Computed values

1. rock-salt CaS (Fm-3m): HSE06+D3 computed minimum direct band gap 4.23 eV, ρ 2.72 g/cm3, decomposition energy ΔE_d (compound minus competing phases) -397 meV atom⁻¹ [experiment: smallest direct gap = 5.34 eV (NaCl type, single crystal, 2 K, direct gap at X point), density = 2.61 g/cm³ (cubic, theoretical density)]
2. In3AlCl6 (Cmc21): HSE06 computed minimum direct band gap 3.17 eV, computed band gap with SOC 3.15 eV
3. calcium metagermanate wollastonite: HSE06 computed minimum direct band gap 5.56 eV, computed band gap with SOC 5.43 eV, ρ 3.66 g/cm3, decomposition energy ΔE_d (compound minus competing phases) -14 meV atom⁻¹ [experiment: density = 3.75 g/cm³ (wollastonite type)]
4. NaDyCu6O8 (Pm-3): r2SCAN+U (remark: 4f levels left out) computed minimum direct band gap 1.20 eV
5. chalcopyrite-type ZGP: HSE06+D3 computed minimum direct band gap 1.97 eV, ρ 4.28 g/cm3, decomposition energy ΔE_d (compound minus competing phases) -50 meV atom⁻¹ [experiment: smallest direct gap = 2.37 eV (chalcopyrite, 298 K), density = 4.17 g/cm³ (chalcopyrite)]
6. chalcopyrite copper gallium disulfide (I-42d, no. 122): HSE06 computed minimum direct band gap 2.15 eV, ρ 4.32 g/cm3, decomposition energy ΔE_d (compound minus competing phases) -103 meV atom⁻¹ [experiment: band gap = 2.44 eV (chalcopyrite), density = 4.2 g/cm³ (gallite)]
7. Ba7B4S13 (C2/c): HSE06 computed minimum direct band gap 3.48 eV, ρ 3.75 g/cm3, decomposition energy ΔE_d (compound minus competing phases) -4 meV atom⁻¹
8. B3 calcium monotelluride: HSE06 computed minimum direct band gap 3.97 eV, computed band gap with SOC 3.65 eV [experiment: CaTe (Fm-3m): optical gap = 4.1 eV]
9. gamma-selenium(IV) oxide: HSE06+D3 computed minimum direct band gap 5.50 eV, ρ 4.38 g/cm3, decomposition energy ΔE_d (compound minus competing phases) 9 meV atom⁻¹ [experiment: SeO2 (downeyite, P42/mbc): density = 4.161 g/cm³ (X-ray)]
10. orthorhombic GeSi3O8 (Immm, no. 71): HSE06 computed minimum direct band gap 6.05 eV
11. ZnBe3Se4 (P-43m): HSE06 computed minimum direct band gap 3.56 eV
12. monoclinic Al2Te4O11 (P2_1/c, no. 14): HSE06 computed minimum direct band gap 4.17 eV, ρ 5.02 g/cm3, decomposition energy ΔE_d (compound minus competing phases) 0 meV atom⁻¹